Computed values

PBE run on Mn₂HgS₃ (manganese mercury sulfide) in Imm2, moments aligned ferromagnetically finished: density of electronic states g(E) within roughly 0.4 eV on either side of the Fermi level = 0.140 states/eV per atom, spin polarization near the Fermi level = -11.09 %, maximum site-projected spin moment = 4.319 Bohr magnetons
PBEsol run on ClI₂K₃ in P3̄m1, (112̄0) biaxial strain, ε_∥ = +2.4%, ε_⊥ = 0 finished: strain energy E_s = 4.072 meV/atom, average in-plane stress (σ_xx + σ_yy)/2 (tensile > 0) = 0.665 GPa
SevenNet-l3i5 (machine-learned potential) run on ordered Mg₀.₂Zn₀.₈Se₀.₆Te₀.₄ in R3m finished: lowest zone-center optical phonon frequency (negative if imaginary) = 28.93 cm⁻¹
PBE+D3(BJ) run on Mg3SeTe2 in P3m1 finished: C13 = 28.31 GPa, C33 = 66.59 GPa, C44 = 10.40 GPa
PBEsol run on intermetallic Mo₃Mn₃IrPt in Pm (remark: doubtful: it includes the strain energy of another functional's geometry) finished: formation energy = -0.1 eV atom⁻¹
PBEsol run on Zn₂InAlO₅ (zinc indium aluminum oxide) in P6₃/mmc, (0001)-plane biaxial strain: +1% finished: atomic volume = 11 Å3/atom
SevenNet-0 (machine-learned potential) run on Nb₃TiO₈ (niobium titanium oxide) in C222 (remark: doubtful: it relaxed to a cell whose proportions differ from the given one's by over 8%) finished: atomic volume = 13 Å3/atom
PBE run on ordered Na₀.₅Li₀.₅Ta₀.₅Nb₀.₅O₃ in C2 finished: calculated lowest direct bandgap = 3.938 eV
MACE-MPA-0+D3(BJ) (machine-learned potential) run on N₂OTi₂ in Cmc2₁ finished: bulk modulus = 30 GPa
PBEsol run on La₄O₄Se₃ in Amm2 finished: atomic volume = 20 Å3/atom [measured: volume 21.02 Å³/atom (298 K, diffraction)]
HSEsol run on ordered MnSe₀.₅Te₀.₅ in Cm, (010)-plane biaxial strain: +2% finished: net spin moment = 0.0 μ_B/atom
PBE+D3(BJ) run on CuGaSeTe in P-6m2 finished: formation energy = -0.1 eV atom⁻¹
PBEsol run on AsCdPSn in R3m, under uniaxial strain of -0.8% in the [0001] direction finished: unit-cell edge length a = 4.257 angstrom, unit cell dimension c = 20.44 angstrom, volumetric mass density = 5.234 g cm⁻³, average distance from each atom to its closest neighbor = 2.562 angstrom, shortest P–neighbor distance in the first coordination shell = 2.590 angstrom, first-shell P bond distance (max.) = 2.646 angstrom
PBEsol run on ordered GeS₀.₂₅Se₀.₇₅ in P4/mmm finished: atomic volume = 21 Å3/atom
LDA run on MoReTe₄ (molybdenum rhenium telluride) in P6̄m2 finished: density of electronic states g(E) within roughly 0.2 eV on either side of the Fermi level = 0.678 states/eV per atom, maximum site-projected spin moment = 0.027 Bohr magnetons
PBEsol run on SnBi2Te4 in I-4m2 finished: atomic volume = 34 Å3/atom
PET-OMAD-S+D3(BJ) (machine-learned potential) run on ideal β-cristobalite silicon dioxide, (111)-plane biaxial strain: +0.5% finished: lowest zone-center optical phonon frequency (negative if imaginary) = -85.72 cm⁻¹
PBEsol+U run on MnS (manganese(II) sulfide) in R3̄m, keeping the MnSe lattice finished: maximum site-projected spin moment = 4.564 Bohr magnetons [measured: unstrained MnS (α, Fm-3m): ordered moment 5 μB (for Mn, 4.2 K)]
PBEsol run on TiTa₇Al₂C₆ (titanium tantalum aluminum carbide) in P3m1, (0001) biaxial strain, ε_∥ = -1.5%, ε_⊥ = 0 finished: density of electronic states g(E) within roughly 0.4 eV on either side of the Fermi level = 0.244 states/eV per atom, strain energy E_s = 11.50 meV/atom, average in-plane stress (σ_xx + σ_yy)/2 (tensile > 0) = -9.808 GPa
PBEsol run on intermetallic Mn₂PtNi₅ in Cmmm, under uniaxial strain of -1% in the [100] direction finished: density of electronic states g(E) within roughly 0.2 eV on either side of the Fermi level = 1.045 states/eV per atom, spin polarization near the Fermi level = 11.29 %, maximum site-projected spin moment = 3.158 Bohr magnetons, strain energy E_s = 0.621 meV/atom, tension-positive uniaxial stress = -1.649 GPa
r2SCAN run on AlNbO₄ (aluminium niobate) in P4̄m2 finished: calculated band gap = 2.6 eV
PBEsol run on ordered Si₀.₅Ge₀.₅ in P3m1, (0001)-plane biaxial strain: +0.8% finished: atomic volume = 22 Å3/atom
HSE06@PBE run on SnSi4C5 in P3m1, +1.5% uniaxial strain along [11-20] finished: calculated band gap = 1.7 eV
TPSS run on Li2CaSi in Fm-3m (remark: doubtful) finished: density of electronic states g(E) within roughly 0.4 eV on either side of the Fermi level = 0.059 states/eV per atom